DFT results

Task: estimate the r²SCAN result for rhombohedral SnCu3Sr2 in R-3m, No. 166.
Answer: volumetric mass density 6.232 g cm⁻³, mean nearest-neighbour (NN) spacing 2.947 Å, a 5.767 Å, lattice parameter c 13.45 Å and average of the 12 shortest interatomic distances from the Cu site 3.082 Å

Q: What does PBEsol give for hexagonal RuW5N6 in P-6m2, No. 187?
A: The volumetric mass density is 15.15 g cm⁻³, the mean nearest-neighbour (NN) spacing is 2.146 Å, the a is 2.845 Å, the lattice parameter c is 17.27 Å and the average of the 6 shortest interatomic distances from the Ru site is 2.321 Å.

Task: estimate the HSE06 result for tetragonal BiCa4Te2Br in I4/mmm, No. 139.
Answer: volumetric mass density 4.508 g cm⁻³, mean nearest-neighbour (NN) spacing 3.146 Å, a 6.343 Å, lattice parameter c 12.90 Å and average of the 6 shortest interatomic distances from the Ca site 3.190 Å

Q: What does r²SCAN give for monoclinic ordered In0.5Ga0.25Al0.25As in Cm, No. 8?
A: The volumetric mass density is 5.080 g cm⁻³, the mean nearest-neighbour (NN) spacing is 2.500 Å, the a is 13.85 Å, the b lattice parameter is 4.165 Å, the lattice parameter c is 7.207 Å and the interaxial angle β in the conventional cell is 100.0 degrees.

Q: What does r²SCAN give for rhombohedral ordered Hg0.2Mg0.8Se0.4Te0.6 in R3m, No. 160?
A: The volumetric mass density is 4.476 g cm⁻³, the mean nearest-neighbour (NN) spacing is 2.699 Å, the a is 4.448 Å, the lattice parameter c is 54.47 Å and the average of the 4 shortest interatomic distances from the Mg site is 2.718 Å.

Task: estimate the r²SCAN result for monoclinic AuTe2S in Cm, No. 8.
Answer: volumetric mass density 7.412 g cm⁻³, mean nearest-neighbour (NN) spacing 2.524 Å, a 8.283 Å, b lattice parameter 3.817 Å, lattice parameter c 7.316 Å and interaxial angle β in the conventional cell 110.3 degrees

Task: estimate the r²SCAN result for hexagonal Sn2Al3RhTi3 in P-62m, No. 189.
Answer: volumetric mass density 5.901 g cm⁻³, mean nearest-neighbour (NN) spacing 2.600 Å, a 6.890 Å, lattice parameter c 3.866 Å and average of the 11 shortest interatomic distances from the Ti site 2.980 Å

Task: estimate the r²SCAN result for Sr2LaNi in P4mm.
Answer: volumetric mass density 4.359 g cm⁻³, mean nearest-neighbour (NN) spacing 3.236 Å, a 3.716 Å, lattice parameter c 10.28 Å and avg. 1NN shell distance (Sr site) 3.951 Å

Q: What does r²SCAN give for Al5AsSb4 in Imm2?
A: The volumetric mass density is 4.127 g cm⁻³, the mean nearest-neighbour (NN) spacing is 2.592 Å, the a is 4.300 Å, the b lattice parameter is 21.50 Å, the lattice parameter c is 6.066 Å and the average of the 4 shortest interatomic distances from the Al site is 2.633 Å.

Q: What does r²SCAN give for TiP in P-6m2?
A: The volumetric mass density is 4.134 g cm⁻³, the mean nearest-neighbour (NN) spacing is 2.525 Å, the a is 3.369 Å, the lattice parameter c is 3.221 Å and the average of the 6 shortest interatomic distances from the P site is 2.525 Å.
Experiment gives TiP (P63/mmc) a density of 4.08 g/cm³ (crystal or theoretical maximum density).

Q: What does PBEsol give for monoclinic Zn3PbSe2Te2 in Cm, No. 8?
A: The volumetric mass density is 6.137 g cm⁻³, the mean nearest-neighbour (NN) spacing is 2.554 Å, the a is 15.48 Å, the b lattice parameter is 4.170 Å, the lattice parameter c is 7.227 Å and the interaxial angle β in the conventional cell is 108.8 degrees.

Q: What does PBEsol give for rhombohedral cesium hexafluoroarsenate (CsAsF6) in R-3m, No. 166?
A: The volumetric mass density is 3.673 g cm⁻³, the mean nearest-neighbour (NN) spacing is 1.959 Å, the lattice parameter c is 15.46 Å and the average of the 6 shortest interatomic distances from the Cs site is 3.255 Å.

Task: estimate the PBEsol result for orthorhombic CsHSe in Ama2, No. 40.
Answer: volumetric mass density 3.758 g cm⁻³, mean nearest-neighbour (NN) spacing 2.121 Å, a 9.414 Å, b lattice parameter 9.251 Å, lattice parameter c 4.321 Å and average of the 4 shortest interatomic distances from the Cs site 3.485 Å

Task: estimate the r²SCAN result for CaAgP in F-43m.
Answer: volumetric mass density 4.527 g cm⁻³, mean nearest-neighbour (NN) spacing 2.772 Å, a 6.403 Å and average of the 4 shortest interatomic distances from the P site 2.772 Å

Q: What does r²SCAN give for cubic SnRhScMg in F-43m, No. 216?
A: The volumetric mass density is 6.520 g cm⁻³, the mean nearest-neighbour (NN) spacing is 2.887 Å, the a is 6.667 Å and the average of the 8 shortest interatomic distances from the Rh site is 2.887 Å.

Task: estimate the HSE06 result for K2AgRhH6 in P-3m1.
Answer: volumetric mass density 3.168 g cm⁻³, mean nearest-neighbour (NN) spacing 1.950 Å, a 5.781 Å, lattice parameter c 5.343 Å and average of the 9 shortest interatomic distances from the K site 2.879 Å

Task: estimate the PBEsol result for trigonal Cd2CaSb2 in P-3m1, No. 164.
Answer: volumetric mass density 6.047 g cm⁻³, mean nearest-neighbour (NN) spacing 2.931 Å, a 4.638 Å, lattice parameter c 7.495 Å and average of the 4 shortest interatomic distances from the Cd site 2.887 Å
In experiments on Cd2CaSb2 (P-3m1), a = 4.649, c = 7.597 Å (diffraction).

Q: What does PBEsol give for trigonal ScCaLiF6 in P3, No. 143?
A: The volumetric mass density is 3.627 g cm⁻³, the mean nearest-neighbour (NN) spacing is 2.139 Å, the a is 5.621 Å, the lattice parameter c is 3.446 Å and the average of the 6 shortest interatomic distances from the Li site is 2.137 Å.

Q: What does r²SCAN give for tetragonal Ru3Cu3NbTa in P4mm, No. 99?
A: The volumetric mass density is 11.40 g cm⁻³, the mean nearest-neighbour (NN) spacing is 2.605 Å, the a is 3.883 Å, the lattice parameter c is 7.414 Å and the average of the 12 shortest interatomic distances from the Ru site is 2.720 Å.

Task: estimate the r²SCAN result for orthorhombic AlRu5W2 in Amm2, No. 38.
Answer: volumetric mass density 13.22 g cm⁻³, mean nearest-neighbour (NN) spacing 2.644 Å, a 4.384 Å, b lattice parameter 5.583 Å, lattice parameter c 9.235 Å and average of the 12 shortest interatomic distances from the Al site 2.713 Å

Task: estimate the PBEsol result for triclinic ScTeSe in P1, No. 1.
Answer: volumetric mass density 5.995 g cm⁻³, mean nearest-neighbour (NN) spacing 2.773 Å, mean Te–neighbor distance (4 nearest neighbors) 2.901 Å and mean Se–neighbor distance (4 nearest neighbors) 2.839 Å

Q: What does r²SCAN give for cubic MgBa3Ge2 in Pn-3m, No. 224?
A: The volumetric mass density is 4.112 g cm⁻³, the mean nearest-neighbour (NN) spacing is 3.366 Å, the a is 7.774 Å, the mean Mg–neighbor distance (4 nearest neighbors) is 3.366 Å and the mean Ba–neighbor distance (4 nearest neighbors) is 3.366 Å.

Task: estimate the r2SCAN+rVV10 result for trigonal Zr3WSe4Te4 in P3m1, No. 156.
Answer: volumetric mass density 6.628 g cm⁻³, mean nearest-neighbour (NN) spacing 2.770 Å, a 3.683 Å, lattice parameter c 27.38 Å and average of the 6 shortest interatomic distances from the Zr site 2.816 Å

Q: What does r²SCAN give for tetragonal InCu2Mg3 in P4/mmm, No. 123?
A: The volumetric mass density is 4.947 g cm⁻³, the mean nearest-neighbour (NN) spacing is 2.779 Å, the a is 3.142 Å, the lattice parameter c is 10.71 Å and the average of the 13 shortest interatomic distances from the Cu site is 2.867 Å.

Q: What does r²SCAN give for trigonal Hf2N2S in P-3m1, No. 164?
A: The volumetric mass density is 9.808 g cm⁻³, the mean nearest-neighbour (NN) spacing is 2.247 Å, the a is 3.569 Å, the lattice parameter c is 6.400 Å and the minimum pair distance r_min around Hf sites is 2.108 Å.

Task: estimate the r²SCAN result for trigonal Sn2Sc6N in P-3m1, No. 164.
Answer: volumetric mass density 4.791 g cm⁻³, mean nearest-neighbour (NN) spacing 2.415 Å, a 6.335 Å, lattice parameter c 5.197 Å and average of the 6 shortest interatomic distances from the N site 2.200 Å

Task: estimate the r²SCAN result for TaMoAuPt in Pmmm.
Answer: volumetric mass density 17.24 g cm⁻³, mean nearest-neighbour (NN) spacing 2.761 Å, a 3.852 Å, b lattice parameter 3.957 Å, lattice parameter c 4.227 Å and average of the 12 shortest interatomic distances from the Au site 2.839 Å

Q: What does PBEsol give for BaRu2Sb2 in I4/mmm?
A: The volumetric mass density is 8.264 g cm⁻³, the mean nearest-neighbour (NN) spacing is 2.771 Å, the a is 4.453 Å, the lattice parameter c is 11.82 Å and the average of the 4 shortest interatomic distances from the Ru site is 2.573 Å.

Task: estimate the r²SCAN result for Cu3TaS3Se in R3m.
Answer: volumetric mass density 5.354 g cm⁻³, mean nearest-neighbour (NN) spacing 2.333 Å, a 7.896 Å, lattice parameter c 9.421 Å and average of the 4 shortest interatomic distances from the Ta site 2.339 Å

Q: What does r²SCAN give for rhombohedral SnAuAg in R-3m, No. 166?
A: The volumetric mass density is 10.77 g cm⁻³, the mean nearest-neighbour (NN) spacing is 2.780 Å, the a is 4.572 Å, the lattice parameter c is 21.65 Å and the minimum pair distance r_min around Au sites is 2.712 Å.

Task: estimate the r²SCAN result for orthorhombic ScMgNO in Pmma, No. 51.
Answer: volumetric mass density 3.340 g cm⁻³, mean nearest-neighbour (NN) spacing 2.055 Å, a 4.392 Å, b lattice parameter 3.728 Å, lattice parameter c 6.028 Å and average of the 4 shortest interatomic distances from the Sc site 2.122 Å

Q: What does r²SCAN give for hexagonal MoZnN2 in P63/mmc, No. 194?
A: The volumetric mass density is 8.047 g cm⁻³, the mean nearest-neighbour (NN) spacing is 2.130 Å, the a is 2.905 Å, the lattice parameter c is 10.69 Å and the average of the 6 shortest interatomic distances from the Zn site is 2.174 Å.